DFT results

Calculations on Pr2Ti3O9 (P-3c1) with HSE (remark: 4f levels left out) yield a theoretical minimum direct band gap of 3.73 eV.
With HSE, we obtain for NaCl-type CaTe a theoretical minimum direct band gap of 3.53 eV.
Calculations on monoclinic RbCuGaAlS4 (No. 15) with HSE yield a theoretical minimum direct band gap of 2.90 eV.
With HSE, we obtain for MgAs2O6 (P-31m) a theoretical minimum direct band gap of 5.62 eV, a theoretical band gap including spin-orbit coupling of 5.47 eV, a D_calc of 5.02 g cm⁻³ and a formation energy with respect to competing phases of -38 meV per atom.
With HSEsol, we obtain for tetragonal WO3 (No. 122) a theoretical minimum direct band gap of 4.69 eV, a D_calc of 5.86 g cm⁻³ and a formation energy with respect to competing phases of 18 meV per atom. Experimentally, WO3 (P21/c) has a smallest direct gap of 3.5 eV (direct optical gap, photoelectrochemical) and a density of 7.16 g/cm³ (specific gravity).
With HSEsol, we obtain for tetragonal SrTiO3 (No. 140) a theoretical minimum direct band gap of 3.42 eV, a D_calc of 5.29 g cm⁻³ and a formation energy with respect to competing phases of -49 meV per atom. In experiments on it, the band gap is 3.2 eV (single crystal, 4.2 K, spectroscopic ellipsometry). In experiments on SrTiO3 (isometric, Pm-3m), the density is 5.13 g/cm³ (single crystal).
Calculations on tetragonal MgIn2S4 (No. 121) with HSE yield a theoretical minimum direct band gap of 2.79 eV, a D_calc of 3.54 g cm⁻³ and a formation energy with respect to competing phases of 24 meV per atom. Measurements on MgIn2S4 (spinel, Fd-3m) find a density of 4.132 g/cm³ (X-ray density).
With HSE, we obtain for rhombohedral ZnTa2F12 (No. 148) a theoretical minimum direct band gap of 8.42 eV.
With HSE, we obtain for monoclinic Mg4Ni3Ga2O10 (No. 12) a theoretical minimum direct band gap of 4.29 eV and a D_calc of 5.25 g cm⁻³.
Calculations on rhombohedral MgIn10Se8S8 (No. 166) with HSE yield a theoretical minimum direct band gap of 1.06 eV.
Calculations on NaGeB3O7 (Pna21) with HSE yield a theoretical minimum direct band gap of 6.54 eV and a theoretical band gap including spin-orbit coupling of 6.54 eV.
With HSE, we obtain for monoclinic RbBiO3 (No. 12) a theoretical minimum direct band gap of 2.63 eV.
Calculations on orthorhombic CaY2O4 (No. 62) with HSE yield a theoretical minimum direct band gap of 5.32 eV and a theoretical band gap including spin-orbit coupling of 5.31 eV.
With r2SCAN+D4, we obtain for diaspore (AlO(OH)) (No. 62) a theoretical minimum direct band gap of 6.70 eV.
Calculations on cubic Sr3Te2Br2 (No. 199) with HSE yield a theoretical minimum direct band gap of 3.51 eV.
Calculations on CeZr5N8 (Pmn21) with r²SCAN yield a theoretical minimum direct band gap of 1.19 eV.
With HSE, we obtain for trigonal GaSe (No. 164) a theoretical minimum direct band gap of 1.49 eV and a theoretical band gap including spin-orbit coupling of 1.46 eV. As measured, GaSe (phase not stated) has a band gap of 2.13 eV (0 K). As measured, GaSe (ε, P-6m2) has a smallest direct gap of 2.03 eV (single crystal, optical absorption).
Calculations on triclinic Tl8Al4Si2Te3Se11 (No. 1) with HSE yield a theoretical minimum direct band gap of 1.24 eV and a theoretical band gap including spin-orbit coupling of 0.96 eV.
Calculations on triclinic MgS5Cl4 (No. 1) with HSE yield a theoretical minimum direct band gap of 3.30 eV.
Calculations on orthorhombic ZnBe2O3 (No. 36) with HSE yield a theoretical minimum direct band gap of 5.76 eV.
With HSE, we obtain for fluorite-type MgF2 (No. 225) a theoretical minimum direct band gap of 9.58 eV. Experiment gives MgF2 (P42/mnm) a band gap of 12.4 eV (reflectance).
With HSE, we obtain for MnTiO4 (Cmmm) a theoretical minimum direct band gap of 1.74 eV.
With HSE, we obtain for rhombohedral BiSbTeSe2 (No. 160) a theoretical minimum direct band gap of 0.73 eV. In the lab, BiSbTeSe2 (tetradymite solid solution, R-3m) shows a band gap of 0.3 eV (77 K, scanning tunneling spectroscopy).
Calculations on 2H-YCuO2 (P63/mmc) with HSE yield a theoretical minimum direct band gap of 4.06 eV.